Simulation summary

When GeBi2Te4 (R-3m) (-1.2% uniaxial strain along [11-20]) is calculated with GFN1-xTB (tight binding), the elastic strain energy is 0.385 meV/atom and the stress along the uniaxial loading direction (positive for tension) is -0.417 GPa.
We ran r2SCAN meta-GGA on Sr₂MgH₆ (P3̄m1) and found that its C33 is 93.73 GPa, its C44 is 40.72 GPa, its isotropic Poisson ratio (VRH) is 0.172, its longitudinal sound speed in the polycrystalline material is 5.635 km s⁻¹, its isotropic aggregate VS is 3.545 km s⁻¹ and its elastic Debye temperature θD is 506.7 K.
When Ga₂B₃N₅ (Cm) (under biaxial strain of -0.75% in the (010) plane) is calculated with r2SCAN meta-GGA, the CBM effective mass is 0.43 m_0.
When rocksalt VN (at 12 GPa) is calculated with rSCAN, the volume per atom is 8 Å3/atom. Measurements on VN (Fm-3m) at ambient pressure find a volume of 8.79 Å³/atom (diffraction).
When Pt₂Ni₃Al₅ (C2/m) (under biaxial strain of +3% in the (001) plane) is calculated with PET-OMAD-S (machine-learned potential), the elastic strain energy is 19.00 meV/atom and the half-trace of the in-plane stress tensor (compression negative) is 7.369 GPa.
We ran r2SCAN meta-GGA on ZnGeO3 (Pnma) and found that its CBM effective mass is 0.25 m_0.
We ran r2SCAN meta-GGA on Rh4Co5 (I4/mmm) (remark: doubtful: it includes the strain energy of another functional's geometry) and found that its formation enthalpy is 0.0 eV per atom.
We ran DFT (PBEsol) on Hf₄Zr₂FeAs₂ (Amm2) and found that its volume per atom is 18 Å3/atom.
When CsRbPdC₂ (P3m1) is calculated with HISS+SOC (remark: without LO-TO splitting), the highest Γ-point phonon frequency is 1979 cm⁻¹.
We ran HSE06 hybrid DFT on Cs₂PoI₆ (Fm3̄m) (under biaxial strain of +3% in the (110) plane) and found that its computed electronic band gap is 2.3 eV.
When 1T-NbS₂ (P3̄m1) (+2% strain applied along the [112̄0] axis) is calculated with vdW-DF, the mean density of states in a window of roughly ±0.2 eV centred on EF is 0.658 states/eV per atom and the average band velocity magnitude at EF is 4.145 10⁵ m/s.
When Ta5Ru (C2/m) (-1.5% biaxial strain in the (001) plane) is calculated with PBEsol+DMFT, the computed electronic band gap is 0.0 eV.
We ran DFT (PBEsol) on SrOsF6 (R-3) and found that its density is 6.289 g cm⁻³, its mean nearest-neighbour (NN) spacing is 2.037 Å, its cell parameter a is 7.151 Å, its c-axis lattice parameter is 7.009 Å and its mean bond length between the Sr site and its 12 nearest neighbours is 2.704 Å.
When LaCoIr (Imma) (at 5 GPa) is calculated with DFT-LDA, the volume per atom is 16 Å3/atom.
When Sr₁₀N₄SeS₃ (P1) is calculated with r2SCAN meta-GGA, the volume per atom is 26 Å3/atom.
We ran r2SCAN-L on W₂SSe₃ (C2/m) (remark: doubtful: it includes the strain energy of another functional's geometry) and found that its total energy with respect to the Imm2-ordered phase is -0.268 meV/atom.
When TlNiAlF₆ (P312) is calculated with DFT (PBEsol) (remark: without LO-TO splitting), the highest Γ-point phonon frequency is 564 cm⁻¹.
We ran r2SCAN+D3(BJ) on C₂₀H₁₇ClN₂O₄ (P1) (remark: doubtful) and found that its CBM effective mass is 5.44 m_0.
We ran HSE06 hybrid DFT on Li2Au2SeS (C2/m) (-0.5% biaxial strain in the (010) plane) and found that its density is 6.028 g cm⁻³, its mean nearest-neighbour (NN) spacing is 2.403 Å, its minimum first-shell distance around Li is 2.445 Å and its strain component in the direction normal to (010) is 0.498 %.
When KNp2Te6 (Immm) (+3% biaxial strain in the (001) plane, other dimensions held) is calculated with r2SCAN+SOC, the mean density of states in a window of roughly ±0.2 eV centred on EF is 0.609 states/eV per atom and the maximum absolute local orbital moment is 1.496 μ_B.
When C₈O₄Te₂ (Pnnm) is calculated with HSE06+D3, the cell parameter a is 4.424 Å, the unit-cell parameter b is 8.869 Å, the c-axis lattice parameter is 12.11 Å, the density is 2.904 g cm⁻³, the mean nearest-neighbour (NN) spacing is 1.379 Å and the minimum first-shell distance around C is 1.205 Å.
When PbSe (I4/mmm) is calculated with DFT-LDA, the volume per atom is 27 Å3/atom. In experiments on PbSe (Fm-3m), the volume is 28.45 Å³/atom (120 K, diffraction).
When CaMn2C2 (Fddd) (spins alternating (010) planes) is calculated with DFT-LDA, the magnetization M is 0.0 μ_B/atom.
We ran DFT (PBEsol) on Ba2RuCdN (P4/mmm) (remark: without LO-TO splitting) and found that its highest Γ-point phonon frequency is 666 cm⁻¹.